DFT results

Calculations on InGa3Tl4Se8 (space group P3m1) (-0.5% biaxial strain in the (0001) plane) with optPBE-vdW yield a volume of 30.0 Å³/atom.

Calculations on Pd₂NiIn (space group P4/mmm) with DFT-LDA yield a volume of 14.2 Å³/atom.

Calculations on AgCd2GaS4 (space group Pmn21) with DFT (PBEsol) yield a volume of 22.8 Å³/atom. When it is measured, the volume is 23.30 Å³/atom (293 K, diffraction).

With PET-OMat-S (machine-learned potential), we obtain for ZrMn₂Zn₃ (space group P4/mmm) (-1% (001) biaxial strain) a volume of 15.3 Å³/atom.

Calculations on K₂ZnGeSe₄ (space group P4/nbm) with DFT (PBEsol) yield a volume of 25.5 Å³/atom.

With DFT (PBEsol), we obtain for PtCoO₂ delafossite a volume of 10.1 Å³/atom.

With MACE-MPA-0 (machine-learned potential), we obtain for Th3P4-type La₃Te₄ a volume of 32.6 Å³/atom. Experiment gives it a volume of 31.88 Å³/atom (diffraction).

With DFT (r2SCAN), we obtain for In₃Al₂As₂Sb₃ (space group Cm) (+2% (001) biaxial strain) a volume of 30.7 Å³/atom.

Calculations on Sn₃PtNi₁₂ (space group P4/mmm) with DFT (PBEsol) yield a volume of 12.2 Å³/atom.

Calculations on MnPd₇ (space group R3̄m) with DFT (r2SCAN) (remark: doubtful) yield a volume of 14.9 Å³/atom.

With PET-OMAD-S (machine-learned potential), we obtain for Ag₆AsPS₈ (space group Pm) a volume of 21.2 Å³/atom.

Calculations on Pd2Sn3 (space group P63/mmc) (-4.5% biaxial strain in the (10-10) plane) with r²SCAN+D3(BJ) yield a volume of 20.5 Å³/atom.